formula & space group & case & method & remark & result & expt. \\
\hline
SiC7 & No. 215 & +2.4% biaxial strain in the (001) plane, other dimensions held & GW (G0W0 from PBE) & - & theoretical Eg (direct) 3.584 eV & - \\
In4P2AsSb & P-4m2 & - & PBE+D4 & - & formation energy per atom -0.13 eV/atom & - \\
CaPbTi2O6 & No. 25 & - & DFT (PBEsol) & - & density 5.805 g/cm^3; average nearest-neighbor distance 1.965 Å; cell length a 3.763 Å; cell length b 7.597 Å; c 4.392 Å; mean distance between the titanium site and the 6 closest atoms 2.031 Å & - \\
cubic barium metatitanate & No. 221 & +2.4% biaxial strain in the (110) plane, other dimensions held & rigid-ion Morse (force field) & - & strain energy 17.17 meV atom⁻¹; average in-plane stress (tensile positive) 8.435 GPa & - \\
BaCaHfTiO6 & No. 82 & at 7.5 GPa & DFT-LDA & - & hole effective mass (harmonic mean over directions) 1.184 m0 & - \\
Hf3NbO8 & No. 65 & - & DFT (PBE) & - & average volume per atom 10.9 Å³/atom & - \\
AgCuAl4 & No. 123 & - & MACE-MPA-0 (machine-learned potential) & - & bulk modulus B0 73 GPa & - \\
MgZnSiO4 & No. 74 & +0.8% biaxial strain in the (001) plane & DFT (PBEsol) & - & longest Zn–X distance (X = first-shell neighbor) 2.143 Å; strain component in the direction normal to (001) -0.882 % & - \\
ordered Sn0.5Si0.5O2 & No. 7 & +2% biaxial strain in the (001) plane, other dimensions held & HSE06@PBE & - & theoretical Eg (direct) 4.327 eV & - \\
Li4AsH & No. 88 & -1.5% uniaxial strain along [001] & r2SCAN+D3(BJ)-ATM & - & static dielectric constant 18.1 & - \\
zinc silicon nitride & No. 156 & at 1.5 GPa & GW (G0W0 from PBE) & - & theoretical Eg 1.80 eV & - \\
Hf3Ta5Si8 & No. 6 & - & rVV10 & - & theoretical Eg 0.00 eV & - \\
CaMgMnO4 & No. 42 & - & SevenNet-l3i5 (machine-learned potential) & - & average volume per atom 11.4 Å³/atom & - \\
copper difluoride & No. 61 & -1% uniaxial strain along [100] & LDA+U & - & largest local magnetic moment (spin contribution) 0.774 Bohr magnetons; strain energy 0.289 meV atom⁻¹; σ_uniaxial (tensile > 0) -0.899 GPa & CuF2 (P21/c): ordered moment 0.75 μB (for Cu, at 1.9 K, by neutron diffraction, on a powder) \\
1T-NiTe2 & P-3m1 & +2% biaxial strain in the (0001) plane, other dimensions held & DFT-LDA & - & lowest optical-branch frequency at the BZ center (negative for an imaginary mode) 79.39 1/cm & - \\
TiSiC2 & No. 156 & - & revTPSS & doubtful: it includes the strain energy of another functional's geometry & formation energy per atom -0.20 eV/atom & - \\
4H-zinc monosulfide & No. 186 & +0.75% biaxial strain in the (0001) plane & r2SCAN meta-GGA & - & average electron effective mass 0.19 m0 & unstrained ZnS (phase not stated): electron mass 0.28 m_e (300 K) \\
IrPt7 & No. 65 & -1% biaxial strain in the (001) plane & DFT (PBEsol) & - & average volume per atom 14.8 Å³/atom & - \\
Ti2Sn2S5Te3 & Pm & +2.4% biaxial strain in the (001) plane, other dimensions held & PBE+D3(BJ) & - & average nearest-neighbor distance 2.576 Å; minimum first-shell distance around Ti 2.375 Å; longest Ti–X distance (X = first-shell neighbor) 2.508 Å & - \\
Na6AsPO8 & No. 195 & at 2.5 GPa & DFT (PBEsol) & - & average volume per atom 12.9 Å³/atom & - \\
AuGaOS & No. 156 & - & SevenNet-l3i5 (machine-learned potential) & - & average volume per atom 16.8 Å³/atom & - \\
Pb3NSb & No. 221 & - & DFT (PBE) & - & theoretical Eg 0.00 eV & - \\
SnZnS2 & No. 187 & at 0.5 GPa & DFT-LDA & - & average electron effective mass 0.55 m0 & - \\
BaSrZr2O6 & Fm-3m & - & HSE06@PBE & - & theoretical Eg (direct) 5.159 eV & - \\
WSiGe & No. 153 & -0.75% uniaxial strain along [0001] & MACE-MPA-0 (machine-learned potential) & - & lowest optical-branch frequency at the BZ center (negative for an imaginary mode) 105.0 1/cm & - \\
anatase-type zirconium(IV) oxide & No. 141 & +2% biaxial strain in the (001) plane, other dimensions held & rigid-ion Morse (force field) & - & strain energy 19.97 meV atom⁻¹; average in-plane stress (tensile positive) 10.55 GPa & - \\
CdZrCSe & No. 156 & -1% uniaxial strain along [0001] & DFT (PBE) & - & average volume per atom 22.9 Å³/atom & - \\
CsBa2AsCl2 & No. 187 & - & DFT (PBE) & - & cell length a 4.663 Å; c 12.63 Å; density 3.862 g/cm^3; average nearest-neighbor distance 3.382 Å; minimum first-shell distance around Cs 3.505 Å; longest Cs–X distance (X = first-shell neighbor) 3.505 Å & - \\
GeSSe & No. 156 & - & PBE+D3(BJ) & - & bulk modulus B0 39 GPa & - \\
8H-carborundum & - & +1% uniaxial strain along [1-100], other dimensions held & PET-OMAD-S (machine-learned potential) & - & strain energy 1.532 meV atom⁻¹; σ_uniaxial (tensile > 0) 4.650 GPa & - \\
TiTaW2Mo4 & No. 123 & +2.25% biaxial strain in the (001) plane, other dimensions held & DFT-LDA & - & DOS within ~0.2 eV of EF 0.585 states/eV per atom; strain energy 29.53 meV atom⁻¹; average in-plane stress (tensile positive) 13.30 GPa & - \\
Ta3AlC2 MAX phase & - & -0.75% uniaxial strain along [0001] & SevenNet-l3i5 (machine-learned potential) & - & strain energy 0.433 meV atom⁻¹; σ_uniaxial (tensile > 0) -1.380 GPa & - \\